Calculations on the zirconium tin oxide ZrSnO4 (Cmmm) (temperature: 300) with Boltzmann equation in the hybrid HSE06 yield a κl,avg (HSE06, T = 300 K) of 30.5 W/m-K, a smallest principal value of the HSE06 BTE lattice thermal conductivity tensor at room temperature of 24.50 W/m-K, a lattice thermal conductivity anisotropy ratio κ_max/κ_min at room temperature (BTE, HSE06) of 1.68, a mean relative phonon linewidth at room temperature (BTE, HSE06) of 1.27 % and a coherence fraction κC/κL at room temperature (HSE06, BTE) of 1.02 %. With G0W0@r²SCAN, we obtain for intermetallic Cs2CdSn (P4_2/m) a fast impact-ionisation onset E_onset (electrons, G0W0) of 2.3 eV, a G0W0 electron lifetime at 15 eV above the CBM of 0.46 fs and a computed G0W0 quasiparticle gap used in the ionisation rate calculation of 1.16 eV. Calculations on CuAl2GeSiAs5 (C2) with hybrid DFT (HSE06) yield an average volume per atom of 22 A^3/atom. Calculations on intermetallic W2MoTc(2 1 1) (Fm-3m) with DFT (PBEsol) yield a WF of 4.4 eV. With DFT (r2SCAN), we obtain for ordered Mg2Ge0.5Si0.5 (Cmmm) a formation energy per atom of -0.1 eV per atom. With an independent-particle absorption spectrum (r²SCAN+D4, shifted to HSE06's gap), we obtain for GaGeSe (R-3m) a computed blueshift of the optical absorption onset from the electronic band gap of 0.16 eV, a birefringence value (Δn) at λ = 589 nm of 0.060 and a RI at 589 nm of 3.31. With r²SCAN+D4, we obtain for the titanium sulfide TiS2 (R-3m) an average volume per atom of 20 A^3/atom. Experiment gives TiS2 (C2/m) a volume of 39.12 Å³/atom (diffraction). Calculations on the titanium tantalum nitride Ti4TaN5 (C2/m) with DFT (r2SCAN) yield an average volume per atom of 10 A^3/atom. Calculations on the manganese cobalt boride Mn2CoB2 (Cmmm) with DFT (r2SCAN) yield a total magnetic moment per atom of 1.4 μB per atom. Calculations on LiCd3 (Pm-3m) with DFT (r2SCAN) yield a width of the photon-energy range with indefinite permittivity of 0.00 eV, a chroma of 3, a perceptual lightness L* of 93, an a* (+ red, − green) of 3, a CIE b* of -2 and a lowest of the three principal plasma energies of 8.47 eV. Calculations on a (1 3 2) slab of zinc cobalt oxide Zn2CoO3 (Imm2) with DFT (r2SCAN) yield a surface energy of 1.1 J m-2. Calculations on intermetallic DyRe2 (P6_3/mmc) with DFT (r2SCAN) (remark: 4f moments left out) yield a total magnetic moment per atom of 0.0 μB per atom. Calculations on SiC (P4_2/mnm) with DFT (r2SCAN) yield a mass per unit volume of 3.09 g/cm^3, an energy relative to competing phases of 84 meV atom⁻¹ and a crystal binding energy relative to isolated atoms of 6.36 eV per atom. As measured, SiC (2H wurtzite, P63mc) has a density of 3.2 g/cm³ (single crystal, X-ray density, X-ray diffraction). As measured, SiC (phase not stated) has a cohesive energy of 1230 kJ/mol (298 K, enthalpy of atomization at 25 C). Calculations on intermetallic KBaBi(1 1 0) (Pnma) with r²SCAN+rVV10 yield a surface energy of 0.5 J m-2. With HSE06 with spin-orbit coupling where it matters, we obtain for LiSr6Al6TaO18 (R-3) (carriers: electrons) an average electron effective mass of 0.48 m0. With DFT (r2SCAN), we obtain for Ta4CoSi (Cmmm) a formation energy per atom of -0.4 eV per atom. With DFT (r2SCAN), we obtain for a (10-12) slab of rhenium ruthenium osmium boride ReRuOsB6 (P-3m1) a surface energy of 3.0 J m-2. Calculations on ordered CdSnAs0.5P1.5 (C2) with r²SCAN+rVV10 yield a total magnetic moment per atom of 0.0 μB per atom. Calculations on TaNb2VIr4Ge4 (Pmm2) with DFT (r2SCAN) yield a mass per unit volume of 11.70 g/cm^3, an energy relative to competing phases of 8 meV atom⁻¹ and a crystal binding energy relative to isolated atoms of 6.46 eV per atom. Calculations on intermetallic Ca8Pd (Fm-3m) (wavelength: 633, thickness: 10) with DFT (PBEsol) yield a lowest of the three principal plasma energies of 2.88 eV, a middle principal plasma frequency normalised by the highest of 1, a 633 nm reflectivity of 74 %, a plasmonic figure of merit −ε′/ε″ at 633 nm of 1.67, a perceptual lightness L* of 87 and an a* (+ red, − green) of 0.00. Calculations on Cs2Rb2Mg3Br4Cl6 (Cmce) with DFT (r2SCAN) yield an average volume per atom of 31 A^3/atom. With r²SCAN+rVV10, we obtain for GeAsSe (P-3m1) a total magnetic moment per atom of 0.0 μB per atom. Calculations on TlHfO(AsO4) (Pna2_1) (temperature: 300) with Boltzmann equation in r²SCAN yield a mean fractional phonon linewidth ⟨Γ/ω⟩ at room temperature from r²SCAN of 5.5 % and a proportion of the phonon thermal conductivity due to interband tunnelling at room temperature in r2SCAN of 63 %. With DFT (r2SCAN), we obtain for intermetallic Mg4Zr (P-6m2) a total magnetic moment per atom of 0.0 μB per atom. With Boltzmann equation in r²SCAN, we obtain for the rubidium aluminum oxide RbAlO2 (Pbca) (temperature: 300) a mean fractional phonon linewidth ⟨Γ/ω⟩ at room temperature from r²SCAN of 6.3 % and a proportion of the phonon thermal conductivity due to interband tunnelling at room temperature in r2SCAN of 54 %. With r²SCAN, with independent particles, we obtain for Ca2MgAl3Si3P (Pm) an optical constant k of the film at 365 nm of 2.76 and a film refractive index at 365 nm of 3.70. With DFT (r2SCAN), we obtain for Ag2MgGeTe4 (Pmn21) (temperature: 300) a r2SCAN Boltzmann-transport lattice thermal conductivity κl along the best-conducting direction at room temperature of 1.00 W/m-K, a r2SCAN-BTE orientationally averaged lattice thermal conductivity at room temperature in the isotopically pure limit of 0.89 W/m-K, a four-phonon contribution to the total scattering rate of heat-carrying phonons at room temperature (BTE, r2SCAN) of 23.5 %, a cutoff MFP giving half of the total lattice thermal conductivity at room temperature by the BTE with the r2SCAN meta-GGA of 51.0 nm, a lattice thermal conductivity κa at room temperature from r2SCAN BTE calculations of 1.00 W/m-K and a phonon thermal conductivity along b at room temperature from r²SCAN Boltzmann transport calculations of 0.76 W/m-K. With DFT (r2SCAN), we obtain for Mo2Re2CN (P-6m2) a formation energy per atom of -0.2 eV per atom. Calculations on Ag2CdSiTe3S (Cm) with r²SCAN+rVV10 yield a r2SCAN Boltzmann-transport lattice thermal conductivity κl along the best-conducting direction at room temperature of 0.65 W/m-K. With DFT (r2SCAN), we obtain for intermetallic Li3Mn3Sn2 (Cmmm) a maximum atomic magnetic moment μ_max of 4.05 μ_B, a magnetization of 0.00 T, an abs(P(EF)) of 0.00 % and an energy advantage of parallel spin alignment over the best alternative arrangement of -84.6 meV per magnetic atom. Calculations on the rubidium palladium tin telluride Rb2PdSnTe4 (I4/mcm) with hybrid DFT (HSE06) yield a computed lowest direct bandgap of 1.78 eV and a computed band gap including spin-orbit coupling of 1.57 eV. Calculations on BiTeI (F-43m) (temperature: 300) with Boltzmann equation in the hybrid HSE06 yield a HSE06-BTE ⟨κl⟩ at room temperature of 0.59 W/m-K, a smallest principal value of the HSE06 BTE lattice thermal conductivity tensor at room temperature of 0.59 W/m-K, a lattice thermal conductivity anisotropy ratio κ_max/κ_min at room temperature (BTE, HSE06) of 1.00, a mean relative phonon linewidth at room temperature (BTE, HSE06) of 4.10 % and a coherence fraction κC/κL at room temperature (HSE06, BTE) of 11.00 %. In the lab, BiTeI (P3m1) shows a thermal conductivity of 1 W/(m K) (polycrystal, 300 K, less the electrons' part, laser flash with Dulong-Petit heat capacity).